Computed values

Ta2Mo2C3 (R3m) | GGA-PBEsol | phonon-limited in-plane resistivity ρab at 300 K: 33.08 uOhm cm | ρc (phonon-limited, 300 K): 108.0 uOhm cm | electron-phonon coupling constant λ: 0.616 | electronic mean free path ℓ at 300 K: 3.295 nm
SrY3Zn2 (P4/mmm) | r²SCAN | phonon-limited in-plane resistivity ρab at 300 K: 76.19 uOhm cm | ρc (phonon-limited, 300 K): 183.8 uOhm cm | electron-phonon coupling constant λ: 0.778 | electronic mean free path ℓ at 300 K: 1.835 nm
CoPtSi4 (No. 123), under 6 GPa | GGA-PBEsol | phonon-limited in-plane resistivity ρab at 300 K: 12.07 uOhm cm | ρc (phonon-limited, 300 K): 16.69 uOhm cm | electron-phonon coupling constant λ: 0.329 | electronic mean free path ℓ at 300 K: 13.14 nm
YIrCoSi2 (No. 119), in the CaIrCoSi2 lattice | GGA-PBEsol | phonon-limited in-plane resistivity ρab at 300 K: 26.63 uOhm cm | ρc (phonon-limited, 300 K): 12.01 uOhm cm | electron-phonon coupling constant λ: 0.318 | electronic mean free path ℓ at 300 K: 9.348 nm
anti-NiAs-type NbN | GGA-PBEsol | phonon-limited in-plane resistivity ρab at 300 K: 15.82 uOhm cm | ρc (phonon-limited, 300 K): 12.69 uOhm cm | electron-phonon coupling constant λ: 0.186 | electronic mean free path ℓ at 300 K: 15.44 nm [measured: NbN (Fm-3m): electron–phonon coupling constant = 0.906 (by McMillan's formula); NbN (cubic, Fm-3m): resistivity = 58 μΩ cm; NbN (phase not stated): resistivity = 58 μΩ cm]
ordered Hf2In0.5Al0.5 (No. 187), in the Sc4InAl lattice | r²SCAN | phonon-limited in-plane resistivity ρab at 300 K: 83.66 uOhm cm | ρc (phonon-limited, 300 K): 51.44 uOhm cm | electron-phonon coupling constant λ: 0.579 | electronic mean free path ℓ at 300 K: 2.383 nm
TiCu2Ge (No. 123) | r²SCAN | phonon-limited in-plane resistivity ρab at 300 K: 21.91 uOhm cm | ρc (phonon-limited, 300 K): 31.70 uOhm cm | electron-phonon coupling constant λ: 0.368 | electronic mean free path ℓ at 300 K: 5.493 nm
AlB2-type VB2 (No. 191) | r²SCAN | phonon-limited in-plane resistivity ρab at 300 K: 9.181 uOhm cm | ρc (phonon-limited, 300 K): 6.423 uOhm cm | electron-phonon coupling constant λ: 0.314 | electronic mean free path ℓ at 300 K: 9.533 nm [measured: resistivity = 23 μΩ cm (298 K), resistivity = 13 μΩ cm (295 K, handbook value)]
ScTiSnN (P-6m2) | r²SCAN | phonon-limited in-plane resistivity ρab at 300 K: 19.40 uOhm cm | ρc (phonon-limited, 300 K): 186.2 uOhm cm | electron-phonon coupling constant λ: 0.479 | electronic mean free path ℓ at 300 K: 5.715 nm
Ti2Ni (No. 139) | r²SCAN | phonon-limited in-plane resistivity ρab at 300 K: 17.88 uOhm cm | ρc (phonon-limited, 300 K): 24.39 uOhm cm | electron-phonon coupling constant λ: 0.362 | electronic mean free path ℓ at 300 K: 5.745 nm
LaNi2P2 (No. 139) | GGA-PBEsol | phonon-limited in-plane resistivity ρab at 300 K: 28.14 uOhm cm | ρc (phonon-limited, 300 K): 17.24 uOhm cm | electron-phonon coupling constant λ: 0.337 | electronic mean free path ℓ at 300 K: 7.699 nm [measured: resistivity = 152 μΩ cm (polycrystal, 300 K, four-probe ac)]
Ag2SbTe (P-6m2) | r²SCAN | phonon-limited in-plane resistivity ρab at 300 K: 30.82 uOhm cm | ρc (phonon-limited, 300 K): 26.14 uOhm cm | electron-phonon coupling constant λ: 0.946 | electronic mean free path ℓ at 300 K: 4.105 nm
Ta2CoAl3 (R-3m), at 5 GPa | GGA-PBEsol | phonon-limited in-plane resistivity ρab at 300 K: 35.74 uOhm cm | ρc (phonon-limited, 300 K): 29.09 uOhm cm | electron-phonon coupling constant λ: 0.360 | electronic mean free path ℓ at 300 K: 4.129 nm
Zr3CN (No. 155) | r²SCAN (remark: doubtful) | phonon-limited in-plane resistivity ρab at 300 K: 148.0 uOhm cm | ρc (phonon-limited, 300 K): 96.74 uOhm cm | electron-phonon coupling constant λ: 0.972 | electronic mean free path ℓ at 300 K: 1.478 nm
Mg6Ir2Rh (P-3m1) | r²SCAN | phonon-limited in-plane resistivity ρab at 300 K: 8.413 uOhm cm | ρc (phonon-limited, 300 K): 13.17 uOhm cm | electron-phonon coupling constant λ: 0.202 | electronic mean free path ℓ at 300 K: 16.92 nm
Mg3PdAl3Ge2 (No. 189) | r²SCAN | phonon-limited in-plane resistivity ρab at 300 K: 15.20 uOhm cm | ρc (phonon-limited, 300 K): 10.02 uOhm cm | electron-phonon coupling constant λ: 0.224 | electronic mean free path ℓ at 300 K: 18.39 nm
TaTi5C6 (P-3m1) | r²SCAN | phonon-limited in-plane resistivity ρab at 300 K: 20.34 uOhm cm | ρc (phonon-limited, 300 K): 18.35 uOhm cm | electron-phonon coupling constant λ: 0.404 | electronic mean free path ℓ at 300 K: 8.587 nm
Be5Ti (No. 191) | r²SCAN | phonon-limited in-plane resistivity ρab at 300 K: 27.42 uOhm cm | ρc (phonon-limited, 300 K): 30.02 uOhm cm | electron-phonon coupling constant λ: 0.371 | electronic mean free path ℓ at 300 K: 8.064 nm
AgO (P42/mmc) | GGA-PBEsol | phonon-limited in-plane resistivity ρab at 300 K: 95.46 uOhm cm | ρc (phonon-limited, 300 K): 56.56 uOhm cm | electron-phonon coupling constant λ: 0.759 | electronic mean free path ℓ at 300 K: 2.329 nm
Sc3Pd2Ni (No. 123) | r²SCAN | phonon-limited in-plane resistivity ρab at 300 K: 10.89 uOhm cm | ρc (phonon-limited, 300 K): 11.59 uOhm cm | electron-phonon coupling constant λ: 0.341 | electronic mean free path ℓ at 300 K: 8.107 nm
Ti2Ag (No. 139) | GGA-PBEsol | phonon-limited in-plane resistivity ρab at 300 K: 28.60 uOhm cm | ρc (phonon-limited, 300 K): 19.13 uOhm cm | electron-phonon coupling constant λ: 0.338 | electronic mean free path ℓ at 300 K: 6.426 nm
Ta3In (P4/mmm), +2.4% uniaxial strain along [001] | GGA-PBEsol | phonon-limited in-plane resistivity ρab at 300 K: 20.55 uOhm cm | ρc (phonon-limited, 300 K): 57.09 uOhm cm | electron-phonon coupling constant λ: 0.314 | electronic mean free path ℓ at 300 K: 6.810 nm
CaZrSb (No. 129) | r²SCAN | phonon-limited in-plane resistivity ρab at 300 K: 17.84 uOhm cm | ρc (phonon-limited, 300 K): 427.2 uOhm cm | electron-phonon coupling constant λ: 0.158 | electronic mean free path ℓ at 300 K: 19.02 nm
CuAl7 (No. 123), in the AgAl7 lattice | r²SCAN | phonon-limited in-plane resistivity ρab at 300 K: 4.931 uOhm cm | ρc (phonon-limited, 300 K): 5.814 uOhm cm | electron-phonon coupling constant λ: 0.517 | electronic mean free path ℓ at 300 K: 12.79 nm
Zr2PtSi2 (No. 127) | r²SCAN | phonon-limited in-plane resistivity ρab at 300 K: 86.86 uOhm cm | ρc (phonon-limited, 300 K): 91.63 uOhm cm | electron-phonon coupling constant λ: 0.549 | electronic mean free path ℓ at 300 K: 4.071 nm
V5RhAl2 (No. 115) | r²SCAN (remark: doubtful) | phonon-limited in-plane resistivity ρab at 300 K: 80.56 uOhm cm | ρc (phonon-limited, 300 K): 163.5 uOhm cm | electron-phonon coupling constant λ: 0.355 | electronic mean free path ℓ at 300 K: 3.444 nm
CaPdTe (No. 187), in the SrPdTe lattice | r²SCAN (remark: doubtful) | phonon-limited in-plane resistivity ρab at 300 K: 179.1 uOhm cm | ρc (phonon-limited, 300 K): 239.8 uOhm cm | electron-phonon coupling constant λ: 0.390 | electronic mean free path ℓ at 300 K: 5.463 nm
PdRh3 (No. 187) | GGA-PBEsol | phonon-limited in-plane resistivity ρab at 300 K: 14.19 uOhm cm | ρc (phonon-limited, 300 K): 12.46 uOhm cm | electron-phonon coupling constant λ: 0.495 | electronic mean free path ℓ at 300 K: 3.821 nm
LaAgPdIn (R3m) | r²SCAN (remark: doubtful) | phonon-limited in-plane resistivity ρab at 300 K: 63.12 uOhm cm | ρc (phonon-limited, 300 K): 320.4 uOhm cm | electron-phonon coupling constant λ: 3.004 | electronic mean free path ℓ at 300 K: 2.217 nm
Zr4N2SbS (No. 187) | r²SCAN | phonon-limited in-plane resistivity ρab at 300 K: 26.08 uOhm cm | electron-phonon coupling constant λ: 0.408 | electronic mean free path ℓ at 300 K: 6.950 nm
MgZrSb (No. 129) | r²SCAN | phonon-limited in-plane resistivity ρab at 300 K: 10.10 uOhm cm | ρc (phonon-limited, 300 K): 263.8 uOhm cm | electron-phonon coupling constant λ: 0.100 | electronic mean free path ℓ at 300 K: 22.76 nm
V2Cu3Ir3 (No. 187), in the V2Ru3Ir3 lattice | r²SCAN | phonon-limited in-plane resistivity ρab at 300 K: 56.57 uOhm cm | ρc (phonon-limited, 300 K): 33.34 uOhm cm | electron-phonon coupling constant λ: 0.549 | electronic mean free path ℓ at 300 K: 3.754 nm